PBE+U run on MgCoSnO4 [Pnma] finished: cell length a = 10.48 Å, lattice constant b = 6.151 Å, unit-cell edge length c = 5.276 Å
DFT (PBEsol) run on 2H-SiGe, biaxially strained by -0.8% in the (0001) plane finished: cell length a = 3.869 Å, unit-cell edge length c = 6.456 Å, density = 3.997 g/cm3, mean distance to the closest neighbouring atom = 2.380 Å, minimum first-shell coordination distance d_min of Ge = 2.380 Å, maximum first-shell bond length around germanium = 2.406 Å
DFT (PBEsol) run on TiNiGe [Pnma] finished: cell length a = 6.180 Å, lattice constant b = 3.707 Å, unit-cell edge length c = 7.076 Å, density = 7.343 g/cm3, mean distance to the closest neighbouring atom = 2.424 Å [experiment: a = 6.244, b = 3.747, c = 7.147 Å (powder, experimental cell quoted from ICSD 53862, on the paper's own axes), density = 7.11 g/cm³ (NiTiSi type, 293 K, X-ray density, X-ray diffraction)]
DFT (r2SCAN) run on In4TeSe2S [Fmm2], biaxially strained by -1% in the (001) plane finished: cell length a = 6.770 Å, lattice constant b = 11.54 Å, unit-cell edge length c = 11.78 Å, density = 5.608 g/cm3, mean distance to the closest neighbouring atom = 2.788 Å, minimum first-shell coordination distance d_min of In = 2.493 Å
rev-vdW-DF2 run on germanium difluoride (GeF2) [P2_12_12_1] finished: cell length a = 4.569 Å, lattice constant b = 5.193 Å, unit-cell edge length c = 7.958 Å, density = 3.892 g/cm3, mean distance to the closest neighbouring atom = 1.908 Å, minimum first-shell coordination distance d_min of F = 1.901 Å [experiment: a = 4.682, b = 5.158, c = 8.312 Å (diffraction, on the paper's own axes), density = 3.64 g/cm³ (orthorhombic, 298 K)]
rev-vdW-DF2 run on tetratin triphosphide (Sn4P3) [R-3m] finished: cell length a = 3.995 Å, unit-cell edge length c = 35.75 Å, density = 5.724 g/cm3, mean distance to the closest neighbouring atom = 2.728 Å [experiment: a = 3.969 Å (Bi3Se4 type, XRD), density = 5.87 g/cm³ (As3Sn4 type, X-ray diffraction)]
DFT (r2SCAN) run on Hf3Ti5Si8 [Pmm2], under 20 GPa finished: cell length a = 3.633 Å, lattice constant b = 7.520 Å, unit-cell edge length c = 8.052 Å, density = 7.544 g/cm3, mean distance to the closest neighbouring atom = 2.603 Å, minimum first-shell coordination distance d_min of Hf = 2.624 Å
PBE+U run on CsPdFeF5 [Imma] finished: cell length a = 6.829 Å, lattice constant b = 7.626 Å, unit-cell edge length c = 10.89 Å